crystal & space group & measured & method & remark & highest zone-center phonon frequency [cm-1] \\
\hline
wurtzite InAs & - & InAs (P63mc): highest zone-centre phonon = 217.2 cm⁻¹ (nanostructure, 78 K, Raman scattering) & LDA & without LO-TO splitting & 220 \\
Sr$_{2}$CsAsCl$_{2}$ & P$\bar{6}$m2, No. 187 & - & GGA-PBEsol & without LO-TO splitting & 184 \\
thorium iron selenide ThFeSe$_{3}$ & Cmcm, No. 63 & - & SevenNet-l3i5 (machine-learned potential) & without LO-TO splitting & 217 \\
ordered Ga$_{0.8}$Al$_{0.2}$N & C2/m, No. 12 & - & MACE-MPA-0 (machine-learned potential) & without LO-TO splitting & 626 \\